Computed values

Calculations on Hf3VO8 (Amm2) with LDA (remark: doubtful) yield a density of electronic states g(E) within roughly 0.4 eV on either side of the Fermi level of 0.188 states/eV per atom and a spin polarisation near the Fermi level of 96.22 %.

With r²SCAN, we obtain for orthorhombic ordered WGe₀.₂₅Si₁.₇₅ (Amm2) a density of electronic states g(E) within roughly 0.4 eV on either side of the Fermi level of 0.106 states/eV per atom.

Calculations on rhombohedral NbMo (R3̄m) with WC yield a density of electronic states g(E) within roughly 0.4 eV on either side of the Fermi level of 0.657 states/eV per atom.

With PW91, we obtain for rhombohedral Al₇CCl₁₂ (R3̄) (under 8 GPa) a density of electronic states g(E) within roughly 0.4 eV on either side of the Fermi level of 0.221 states/eV per atom.

With PBE, we obtain for MnTe2 (Pa-3) (+1.5% biaxial strain in the (110) plane) a density of electronic states g(E) within roughly 0.4 eV on either side of the Fermi level of 0.705 states/eV per atom, a spin polarisation near the Fermi level of -19.05 %, a largest atomic spin magnetic moment of 3.409 Bohr magnetons, an E_strain of 2.549 meV atom⁻¹ and a direction-averaged in-plane stress σ_ip (positive for tension) of 1.296 GPa. In the lab, unstrained MnTe2 (Pa-3) shows an ordered moment of 4.28 μB (for Mn, 4 K, neutron diffraction).

Calculations on monoclinic Ag₂CuSn (Pm) with PBE yield a density of electronic states g(E) within roughly 0.4 eV on either side of the Fermi level of 0.258 states/eV per atom.

With PBE, we obtain for rhombohedral InGaSbBi (R3m) a density of electronic states g(E) within roughly 0.4 eV on either side of the Fermi level of 0.117 states/eV per atom.

With r²SCAN, we obtain for ZrNb2Mo3Co7 (R3m) a density of electronic states g(E) within roughly 0.4 eV on either side of the Fermi level of 0.965 states/eV per atom, a spin polarisation near the Fermi level of -16.13 % and a largest atomic spin magnetic moment of 1.901 Bohr magnetons.

Calculations on tetragonal V₂MoS₆ (P4₂/mnm) (under 5 GPa) with r²SCAN yield a density of electronic states g(E) within roughly 0.4 eV on either side of the Fermi level of 0.660 states/eV per atom.

Calculations on trigonal Hf₃Nb₃CN₅ (P3m1) (lattice parameters set to Hf₃Mo₃CN₅ values) with PBE yield a density of electronic states g(E) within roughly 0.4 eV on either side of the Fermi level of 0.360 states/eV per atom.

With GFN1-xTB (tight binding), we obtain for trigonal NbWMo₂Se₈ (P3m1) a density of electronic states g(E) within roughly 0.4 eV on either side of the Fermi level of 0.278 states/eV per atom.

With LDA, we obtain for monoclinic Hf₂Ti₅IrSi₈ (Pm) (biaxially strained by +2.4% in the (010) plane) a density of electronic states g(E) within roughly 0.4 eV on either side of the Fermi level of 0.519 states/eV per atom.

Calculations on orthorhombic Fe₂NiB₃ (Cmcm) with PBE yield a density of electronic states g(E) within roughly 0.4 eV on either side of the Fermi level of 0.549 states/eV per atom, a spin polarisation near the Fermi level of -21.76 % and a largest atomic spin magnetic moment of 0.749 Bohr magnetons.

Calculations on trigonal TaSi₃C₄ (P3m1) with LDA yield a density of electronic states g(E) within roughly 0.4 eV on either side of the Fermi level of 0.159 states/eV per atom.

With RPBE, we obtain for TiIr3O8 (Cmmm) a density of electronic states g(E) within roughly 0.4 eV on either side of the Fermi level of 0.410 states/eV per atom.

Calculations on Re3MoO12 (I4mm) (at 6 GPa) with PBEsol (remark: doubtful) yield a density of electronic states g(E) within roughly 0.4 eV on either side of the Fermi level of 0.180 states/eV per atom.

Calculations on hexagonal V₂WMoS₈ (P6̄m2) (biaxially strained by +1.5% in the (0001) plane, cell otherwise fixed) with rev-vdW-DF2 yield a density of electronic states g(E) within roughly 0.4 eV on either side of the Fermi level of 0.309 states/eV per atom, a spin polarisation near the Fermi level of -19.59 %, a largest atomic spin magnetic moment of 0.695 Bohr magnetons, an E_strain of 5.809 meV atom⁻¹ and a direction-averaged in-plane stress σ_ip (positive for tension) of 3.650 GPa.

Calculations on trigonal InSb₄AlN₆ (P3m1) with PBE yield a density of electronic states g(E) within roughly 0.4 eV on either side of the Fermi level of 0.335 states/eV per atom.

Calculations on filled skutterudite LaRu₄P₁₂ with LDA yield a density of electronic states g(E) within roughly 0.4 eV on either side of the Fermi level of 0.226 states/eV per atom.

Calculations on Nb2S3Se (P-3m1) (P-3m1 order with 20% unlike pairs) with PBE+D3(BJ) (remark: doubtful) yield a density of electronic states g(E) within roughly 0.4 eV on either side of the Fermi level of 0.686 states/eV per atom.

Calculations on hexagonal pentatantalum trisilicide (P6₃/mcm) with r²SCAN yield a density of electronic states g(E) within roughly 0.4 eV on either side of the Fermi level of 0.578 states/eV per atom.

Calculations on monoclinic TiVO₄ (Pc) (applied [001]–[010] shear of +3.38%) with PBEsol yield a density of electronic states g(E) within roughly 0.4 eV on either side of the Fermi level of 0.374 states/eV per atom, a spin polarisation near the Fermi level of 81.83 %, a largest atomic spin magnetic moment of 0.994 Bohr magnetons, an E_strain of 5.676 meV atom⁻¹ and a shearing stress of 5.361 GPa.

With AM05, we obtain for TaSiC2 (P3m1) (-2.4% biaxial strain in the (0001) plane) a density of electronic states g(E) within roughly 0.4 eV on either side of the Fermi level of 0.304 states/eV per atom.

Calculations on orthorhombic Ni₂AuIn₃ (Cccm) (under 5 GPa) with PBEsol yield a density of electronic states g(E) within roughly 0.4 eV on either side of the Fermi level of 0.428 states/eV per atom.

Calculations on YNi2Al3 (P6/mmm) (-3% biaxial strain in the (11-20) plane) with PBEsol (remark: doubtful: the average over energy may be far from the value at the Fermi level itself, and can even change the other way) yield a density of electronic states g(E) within roughly 0.4 eV on either side of the Fermi level of 0.482 states/eV per atom.

With rSCAN, we obtain for MoP2 (P63/mmc) a density of electronic states g(E) within roughly 0.4 eV on either side of the Fermi level of 0.728 states/eV per atom.

Calculations on monoclinic ordered W₀.₅Mo₀.₅N (Cm) with r²SCAN yield a density of electronic states g(E) within roughly 0.4 eV on either side of the Fermi level of 0.349 states/eV per atom.

With LAK, we obtain for orthorhombic VWO₅ (Pmn2₁) (biaxially strained by -2.4% in the (001) plane) a density of electronic states g(E) within roughly 0.4 eV on either side of the Fermi level of 0.135 states/eV per atom, a spin polarisation near the Fermi level of 73.73 % and a largest atomic spin magnetic moment of 0.891 Bohr magnetons.

Calculations on cubic FeNi₂O₄ (Fd3̄m) (biaxially strained by -0.75% in the (001) plane) with revPBE (remark: doubtful) yield a density of electronic states g(E) within roughly 0.4 eV on either side of the Fermi level of 0.753 states/eV per atom.

With r2SCAN+rVV10, we obtain for trigonal AlB₅N₄As₂ (P3m1) a density of electronic states g(E) within roughly 0.4 eV on either side of the Fermi level of 0.259 states/eV per atom.

With AM05, we obtain for Pb3P2As4I4 (P3m1) (on the lattice of Ba3P2As4I4) (remark: doubtful: it relaxed to a cell whose proportions differ from the given one's by over 8%) a density of electronic states g(E) within roughly 0.4 eV on either side of the Fermi level of 0.569 states/eV per atom.

Calculations on CuAl2-type chromium diantimonide (I4/mcm) (spin-paired calculation) with revTPSS yield a density of electronic states g(E) within roughly 0.4 eV on either side of the Fermi level of 1.104 states/eV per atom.